With DFT (PBEsol), we obtain for ordered Ta0.5Nb0.5Te4 (P422) an energy of formation of -0.31 eV/atom. With r2SCAN meta-GGA, we obtain for BiTlSSe (C2/m) (remark: doubtful: it includes the strain energy of another functional's geometry) an energy of formation of -0.50 eV/atom. Calculations on Sn3NiTe4 (R3m) with DFT-LDA yield an energy of formation of -0.10 eV/atom. Calculations on GaLiSTe (P3m1) with SevenNet-l3i5 (machine-learned potential) yield an energy of formation of -0.61 eV/atom. With r2SCAN meta-GGA, we obtain for paraelectric LiNbO3 (R-3c) (remark: doubtful: it includes the strain energy of another functional's geometry) an energy of formation of -2.68 eV/atom. Experiment gives LiNbO3 (rhombohedral, R3c) a formation enthalpy of -1342 kJ/mol (powder, 298 K, oxide melt solution calorimetry with thermochemical cycle). With DFT-LDA, we obtain for TlI (Fm-3m) an energy of formation of -0.81 eV/atom. When TlI (Cmcm) is measured, the formation enthalpy is -0.6436 eV/atom (298 K). Calculations on Ga3As2Sb (C2221) with DFT (PBEsol) yield an energy of formation of -0.23 eV/atom. Calculations on WAs2 (P6222) with r2SCAN meta-GGA yield an energy of formation of 0.47 eV/atom. With SevenNet-l3i5 (machine-learned potential), we obtain for Pd4LuP2 (P42/mnm) an energy of formation of -0.81 eV/atom. Calculations on Pb2ZrTiO6 (P4mm) with DFT (PBE) yield an energy of formation of -2.46 eV/atom. Calculations on MoTaS3Se (P3m1) with optB88-vdW yield an energy of formation of -1.04 eV/atom. With r2SCAN meta-GGA, we obtain for In2AlSb3 (C2221) an energy of formation of -0.25 eV/atom.